First-principles data

The (211) surface of Er2CuAl [Fm-3m] was studied in r2SCAN+rVV10, where its work function equals 3.50 eV. Within r2SCAN+rVV10, a (112)-oriented Pt$_9$SbSc$_2$ surface [P4/mmm] is found to have a work function of 4.91 eV. Within r²SCAN, a (170)-oriented Ca$_3$P$_3$Pt$_2$ surface [Cmcm] is found to have a work function of 3.45 eV. Within r²SCAN, a (105)-oriented Ta$_2$W surface [I4/mmm] is found to have a work function of 4.35 eV. Within r²SCAN, a (100)-oriented B$_2$Nb$_3$ surface [P4/mbm] is found to have a work function of 3.84 eV. Measurements on B2Nb3 (P4/mbm) find a work function of 3.37 eV (298 K). Within r²SCAN, the (111) surface of Ta2ZnGa2Al3 [P-4m2] is found to have a work function of 4.36 eV. Within r²SCAN, a (112)-oriented BiLa$_2$ surface [I4/mmm] is found to have a work function of 3.00 eV. Within r²SCAN, the (111) surface of Zr4CuGe [I422] is found to have a work function of 3.74 eV. Within rev-vdW-DF2, the (0001) surface of 2H-TaS2 [P63/mmc] is found to have a work function of 6.14 eV. When TaS2 (P63/mmc) is measured, the work function is 5.6 eV. Within r²SCAN, the (11-20) surface of TmPt3Ga2 [P63/mmc] is found to have a work function of 4.52 eV. Within r²SCAN, a (01-13)-oriented Ge$_2$LaPt$_2$Sc surface [P-3m1] is found to have a work function of 3.20 eV. a (001)-oriented IrSc$_3$Si$_3$ surface [Pnma] was studied in r²SCAN, where its work function equals 3.48 eV. Within r²SCAN, a (31-1)-oriented C$_3$Ti$_2$W$_2$ surface [C2/m] is found to have a work function of 3.93 eV. a (10-10)-oriented Hf$_3$N$_4$Zr surface [P6$_3$/mmc] was studied in r²SCAN, where its work function equals 2.78 eV. a (0001)-oriented PdPtTe$_3$ surface [R-3m] was studied in r2SCAN+rVV10, where its work function equals 4.84 eV. a (201)-oriented La$_3$NiPt surface [P2$_1$/m] (NSP calculation) was studied in r²SCAN, where its work function equals 2.39 eV. a (10-10)-oriented H-phase CSTi$_2$ surface was studied in r2SCAN+rVV10, where its work function equals 3.99 eV. Within r²SCAN, a (310)-oriented Be$_2$Hf$_2$In surface [P4/mbm] is found to have a work function of 4.26 eV. a (112)-oriented Al$_7$La$_3$Ni$_4$ surface [C2/m] (NSP calculation) was studied in r2SCAN+rVV10, where its work function equals 3.61 eV. The (001) surface of YZr4N4 [I4/m] was studied in r²SCAN, where its work function equals 2.44 eV. a (221)-oriented FeGdNi$_4$ surface [Cmmm] was studied in r²SCAN, where its work function equals 3.88 eV. Within r²SCAN, a (0001)-oriented Si$_3$Ti$_2$Zr$_3$ surface [P6$_3$/mcm] is found to have a work function of 3.47 eV. a (0001)-oriented AgIn$_2$Li$_2$ surface [R-3m] was studied in r²SCAN, where its work function equals 2.76 eV. Within r²SCAN, the (001) surface of CaFeO3 [Pnma] is found to have a work function of 5.71 eV. The (211) surface of Pd3Zn [Pm-3m] was studied in r²SCAN, where its work function equals 4.80 eV. a (120)-oriented BNi$_3$ surface [Pnma] (NSP calculation) was studied in GGA-PBEsol, where its work function equals 4.90 eV. Within r2SCAN+rVV10, a (001)-oriented Sc$_2$SeSi surface [I4$_1$/amd] is found to have a work function of 4.20 eV. Within r²SCAN, a (111)-oriented AsPd$_5$Tl surface [P4/mmm] is found to have a work function of 4.65 eV. a (101)-oriented CoDySi$_2$ surface [Cmcm] (NSP calculation) was studied in r²SCAN, where its work function equals 4.12 eV. a (10-11)-oriented Co$_{15}$Ti$_2$Y$_2$ surface [R-3m] was studied in r²SCAN, where its work function equals 3.74 eV. Within rev-vdW-DF2, the (001) surface of TaNbSe [P4/nmm] is found to have a work function of 4.14 eV. Within r2SCAN+rVV10, a (100)-oriented In$_7$La$_3$Pt$_4$ surface [C2/m] is found to have a work function of 3.39 eV.